Calculated properties

Task: estimate the DFT (PBE) result for rhombohedral AgBiSe2 (R-3m).
Answer: cell length a 4.198 angstrom, lattice parameter c 19.86 angstrom, density 7.803 g/cm3, average nearest-neighbour interatomic distance 2.911 angstrom, shortest center-to-vertex distance in the Bi coordination polyhedron 2.986 angstrom and maximum first-shell Bi–neighbour separation r_max 2.986 angstrom
When it is measured, a = 4.165, c = 19.793 Å (diffraction). When AgBiSe2 (room-temperature phase, hexagonal, P-3m1) is measured, the density is 7.94 g/cm³ (298 K, X-ray).

Q: What does DFT (PBEsol) give for rhombohedral LaGaO3 (R-3c) (-1.5% biaxial strain in the (0001) plane)?
A: The cell length a is 5.443 angstrom, the lattice parameter c is 13.42 angstrom, the density is 7.427 g/cm3, the average nearest-neighbour interatomic distance is 2.043 angstrom, the shortest center-to-vertex distance in the La coordination polyhedron is 2.384 angstrom and the maximum first-shell La–neighbour separation r_max is 2.384 angstrom.
As measured, unstrained LaGaO3 (high-temperature, LaAlO3 type, R-3c) has a = 5.579, c = 13.54 Å (high-temperature phase, hexagonal axes). As measured, unstrained LaGaO3 (perovskite, Pnma) has a density of 7.208 g/cm³ (from unit-cell volume).

Task: estimate the PBE+D3(BJ) result for WMoS2Te2 (#187).
Answer: cell length a 3.302 angstrom, lattice parameter c 12.95 angstrom, density 8.132 g/cm3 and average nearest-neighbour interatomic distance 2.563 angstrom

Task: estimate the DFT (PBE) result for Mg2GaAl3O8 (C2/m) (-2.4% biaxial strain in the (100) plane).
Answer: cell length a 10.07 angstrom, cell length b 5.619 angstrom, lattice parameter c 5.702 angstrom, density 4.068 g/cm3, average nearest-neighbour interatomic distance 1.853 angstrom and shortest center-to-vertex distance in the Ga coordination polyhedron 1.985 angstrom

Q: What does r2SCAN meta-GGA give for hexagonal CuSe?
A: The cell length a is 3.987 angstrom, the lattice parameter c is 17.34 angstrom, the density is 5.947 g/cm3, the average nearest-neighbour interatomic distance is 2.365 angstrom and the d_min(Cu–any atom) is 2.302 angstrom.
In the lab, it shows a = 3.94, c = 17.26 Å (hexagonal) and a density of 6.128 g/cm³ (klockmannite, 298 K, X-ray cell volume).

Q: What does DFT (PBEsol) give for Ni3PdGe4 (#6)?
A: The cell length a is 5.425 angstrom, the cell length b is 3.472 angstrom, the lattice parameter c is 5.874 angstrom, the density is 8.602 g/cm3, the average nearest-neighbour interatomic distance is 2.363 angstrom and the angle between the a and c axes of the conventional cell is 90.24 degrees.

Q: What does PBE+D3(BJ) give for Sb2Se2Te (#166) (+1% biaxial strain in the (0001) plane)?
A: The cell length a is 4.150 angstrom, the lattice parameter c is 28.26 angstrom, the density is 6.252 g/cm3, the average nearest-neighbour interatomic distance is 2.890 angstrom, the shortest center-to-vertex distance in the Se coordination polyhedron is 2.827 angstrom and the maximum first-shell Se–neighbour separation r_max is 2.827 angstrom.
Measurements on unstrained Sb2Se2Te (tetradymite type, R-3m) find a = 4.105 Å.

Task: estimate the DFT-LDA result for PtAg2Cu3 (P4mm).
Answer: cell length a 2.780 angstrom, lattice parameter c 10.33 angstrom, density 12.52 g/cm3 and average nearest-neighbour interatomic distance 2.546 angstrom

Task: estimate the DFT (PBE) result for Ti4Co5Pt (#123).
Answer: cell length a 3.027 angstrom, lattice parameter c 14.28 angstrom, density 8.650 g/cm3, average nearest-neighbour interatomic distance 2.502 angstrom, shortest center-to-vertex distance in the Pt coordination polyhedron 2.700 angstrom and maximum first-shell Pt–neighbour separation r_max 3.027 angstrom

Q: What does DFT (PBEsol) give for Li2BiNbO6 (#146)?
A: The cell length a is 5.221 angstrom, the lattice parameter c is 14.01 angstrom, the density is 6.202 g/cm3, the average nearest-neighbour interatomic distance is 1.970 angstrom, the shortest center-to-vertex distance in the O coordination polyhedron is 1.927 angstrom and the maximum first-shell O–neighbour separation r_max is 2.355 angstrom.

Task: estimate the DFT (PBE) result for Ti2AlN MAX phase (-2.4% biaxial strain in the (0001) plane).
Answer: cell length a 2.923 angstrom, lattice parameter c 13.84 angstrom, density 4.436 g/cm3, average nearest-neighbour interatomic distance 2.255 angstrom, shortest center-to-vertex distance in the N coordination polyhedron 2.063 angstrom and maximum first-shell N–neighbour separation r_max 2.063 angstrom
Experiment gives unstrained Ti2AlN (hexagonal H phase, P63/mmc) a = 2.991 Å and a density of 4.3 g/cm³ (calculated from lattice parameters).

Q: What does DFT (PBEsol) give for CdZnTe2 (P-4m2)?
A: The cell length a is 4.415 angstrom, the lattice parameter c is 6.302 angstrom, the density is 5.854 g/cm3 and the average nearest-neighbour interatomic distance is 2.678 angstrom.

Q: What does DFT (PBE) give for SnSiO4 (#4)?
A: The cell length a is 7.593 angstrom, the cell length b is 7.587 angstrom, the lattice parameter c is 7.597 angstrom, the density is 3.199 g/cm3, the average nearest-neighbour interatomic distance is 1.744 angstrom and the angle between the a and c axes of the conventional cell is 90.05 degrees.

Task: estimate the DFT (PBE) result for WPdSi (#62) (-1% biaxial strain in the (001) plane).
Answer: cell length a 6.454 angstrom, cell length b 3.603 angstrom, lattice parameter c 7.545 angstrom, density 12.05 g/cm3, average nearest-neighbour interatomic distance 2.455 angstrom and shortest center-to-vertex distance in the W coordination polyhedron 2.640 angstrom

Q: What does DFT (PBE) give for Ti3PtSi4 (P21/m) (+2.4% uniaxial strain along [100])?
A: The cell length a is 6.874 angstrom, the cell length b is 3.663 angstrom, the lattice parameter c is 9.601 angstrom, the density is 6.199 g/cm3, the average nearest-neighbour interatomic distance is 2.485 angstrom and the shortest center-to-vertex distance in the Ti coordination polyhedron is 2.505 angstrom.

Task: estimate the DFT (PBEsol) result for LaBiFe2O6 (R32) (spins alternating (0001) planes).
Answer: cell length a 5.551 angstrom, lattice parameter c 13.21 angstrom, density 7.849 g/cm3 and average nearest-neighbour interatomic distance 2.060 angstrom

Task: estimate the DFT (PBE) result for tau-boride Zr2Co21B6.
Answer: cell length a 10.58 angstrom, density 8.330 g/cm3 and average nearest-neighbour interatomic distance 2.133 angstrom
In experiments on Zr2Co21B6 (Fm-3m), a = 10.597 Å (Cr23C6 type (tau)).

Task: estimate the DFT (PBEsol) result for Fe3Ni3O8 (#44) (-1.6% uniaxial strain along [001]) (remark: doubtful).
Answer: cell length a 5.637 angstrom, cell length b 5.789 angstrom, lattice parameter c 8.018 angstrom, density 5.986 g/cm3, average nearest-neighbour interatomic distance 1.886 angstrom and shortest center-to-vertex distance in the O coordination polyhedron 1.852 angstrom

Q: What does PBE+D3(BJ) give for BeBr2 (#72)?
A: The cell length a is 5.505 angstrom, the cell length b is 10.42 angstrom, the lattice parameter c is 5.499 angstrom, the density is 3.554 g/cm3, the average nearest-neighbour interatomic distance is 2.189 angstrom and the shortest center-to-vertex distance in the Br coordination polyhedron is 2.189 angstrom.
As measured, it has a = 5.569, b = 10.405, c = 5.543 Å (diffraction, on the paper's own axes) and a density of 3.465 g/cm³ (orthorhombic, 298 K).

Task: estimate the DFT (PBEsol) result for CuNi2O3 (#12) (-0.8% uniaxial strain along [001]).
Answer: cell length a 5.107 angstrom, cell length b 8.815 angstrom, lattice parameter c 5.054 angstrom, density 7.136 g/cm3, average nearest-neighbour interatomic distance 1.993 angstrom and shortest center-to-vertex distance in the Ni coordination polyhedron 1.981 angstrom

Task: estimate the DFT (PBEsol) result for IrCo2 (#164).
Answer: cell length a 2.610 angstrom, lattice parameter c 12.13 angstrom, density 14.40 g/cm3, average nearest-neighbour interatomic distance 2.465 angstrom, shortest center-to-vertex distance in the Ir coordination polyhedron 2.560 angstrom and maximum first-shell Ir–neighbour separation r_max 2.732 angstrom

Q: What does DFT (PBEsol) give for Sr3Ca3Au2Hg2 (#38)?
A: The cell length a is 4.306 angstrom, the cell length b is 11.79 angstrom, the lattice parameter c is 11.95 angstrom, the density is 6.453 g/cm3, the average nearest-neighbour interatomic distance is 3.163 angstrom and the shortest center-to-vertex distance in the Sr coordination polyhedron is 3.216 angstrom.

Q: What does DFT (PBEsol) give for YLuO3 (P63/mmc) (-1.2% uniaxial strain along [0001])?
A: The cell length a is 3.647 angstrom, the lattice parameter c is 12.46 angstrom, the density is 7.218 g/cm3, the average nearest-neighbour interatomic distance is 2.168 angstrom, the shortest center-to-vertex distance in the Lu coordination polyhedron is 2.105 angstrom and the maximum first-shell Lu–neighbour separation r_max is 2.160 angstrom.

Task: estimate the r2SCAN meta-GGA result for Nb2V2CN3 (#44) (+3% uniaxial strain along [001]).
Answer: cell length a 2.859 angstrom, cell length b 11.00 angstrom, lattice parameter c 5.116 angstrom, density 7.053 g/cm3, average nearest-neighbour interatomic distance 2.131 angstrom and shortest center-to-vertex distance in the Nb coordination polyhedron 2.146 angstrom

Q: What does r2SCAN meta-GGA give for Ca3GeS (#74)?
A: The cell length a is 7.287 angstrom, the cell length b is 10.74 angstrom, the lattice parameter c is 7.265 angstrom, the density is 2.628 g/cm3, the average nearest-neighbour interatomic distance is 2.774 angstrom and the shortest center-to-vertex distance in the Ca coordination polyhedron is 2.703 angstrom.

Task: estimate the DFT (PBEsol) result for Fe2Co3Ni3 (P4mm) (-1.5% uniaxial strain along [110]).
Answer: cell length a 3.457 angstrom, lattice parameter c 7.022 angstrom, density 9.193 g/cm3, average nearest-neighbour interatomic distance 2.428 angstrom, shortest center-to-vertex distance in the Fe coordination polyhedron 2.428 angstrom and maximum first-shell Fe–neighbour separation r_max 2.483 angstrom

Q: What does DFT (PBE) give for Sc3In2N5 (#139)?
A: The cell length a is 3.244 angstrom, the lattice parameter c is 23.15 angstrom, the density is 5.924 g/cm3, the average nearest-neighbour interatomic distance is 2.260 angstrom, the shortest center-to-vertex distance in the Sc coordination polyhedron is 2.209 angstrom and the maximum first-shell Sc–neighbour separation r_max is 2.331 angstrom.

Q: What does DFT (PBEsol) give for MgZn2O3 (#44) (-1.6% biaxial strain in the (001) plane)?
A: The cell length a is 3.184 angstrom, the cell length b is 9.514 angstrom, the lattice parameter c is 4.638 angstrom, the density is 4.799 g/cm3, the average nearest-neighbour interatomic distance is 1.962 angstrom and the shortest center-to-vertex distance in the Mg coordination polyhedron is 1.955 angstrom.

Q: What does PBE+D3(BJ) give for In4TeSe2S (P3m1) (P3m1 order with 0% unlike pairs)?
A: The cell length a is 4.065 angstrom, the lattice parameter c is 16.77 angstrom, the density is 5.376 g/cm3 and the average nearest-neighbour interatomic distance is 2.677 angstrom.

Q: What does DFT-LDA give for spinel Mg2VO4?
A: The cell length a is 8.241 angstrom, the density is 3.882 g/cm3, the average nearest-neighbour interatomic distance is 1.872 angstrom, the shortest center-to-vertex distance in the V coordination polyhedron is 1.800 angstrom and the maximum first-shell V–neighbour separation r_max is 1.800 angstrom.
In experiments on it, a = 8.39 Å (inverse spinel) and the density is 3.66 g/cm³ (spinel, X-ray density).

Task: estimate the r2SCAN meta-GGA result for KAg3Se2 (C2/m) (+1.5% biaxial strain in the (010) plane).
Answer: cell length a 16.78 angstrom, cell length b 4.323 angstrom, lattice parameter c 9.006 angstrom, density 5.848 g/cm3, average nearest-neighbour interatomic distance 2.764 angstrom and shortest center-to-vertex distance in the Ag coordination polyhedron 2.611 angstrom
Experiment gives KAg3Se2 (C2/m) a = 16.61, b = 4.384, c = 8.759 Å (crystal structure determination, on the paper's own axes).

Q: What does PBE+U give for AgFeTiO4 (Imma)?
A: The cell length a is 6.144 angstrom, the cell length b is 6.326 angstrom and the lattice parameter c is 8.828 angstrom.